PBE+D3(BJ) gives ordered In0.25Ga0.75Se0.25S0.75 (#156) (+0.8% biaxial strain in the (0001) plane) a lattice constant a of 3.729 Å, a cell parameter along the c axis of 15.71 Å, a volumetric mass density of 4.383 g/cm^3, a mean NN distance of 2.433 Å, a shortest S–neighbor distance in the first coordination shell of 2.380 Å and a maximum distance from S to its first-shell neighbors of 2.501 Å.
DFT-PBE predicts that wurtzite aluminum monophosphide (#186) (+1% uniaxial strain along [1-100]) has a static k value of 10.5. As measured, unstrained AlP (F-43m) has a static permittivity of 9.8 (compilation).
GW (G₀W₀@PBEsol) predicts that ordered Si0.5Ge0.5 (#51) has a calculated band-gap energy of 0.81 eV. When Si0.5Ge0.5 (alloy, amorphous) is measured, the optical gap is 1.45 eV (film, hydrogenated a-Si,Ge:H, about 50 at.% Ge, glow discharge, Tauc plot).
DFT-r2SCAN predicts that ordered In1.5Al0.5PN (#8) has an E_f of -0.20 eV atom⁻¹.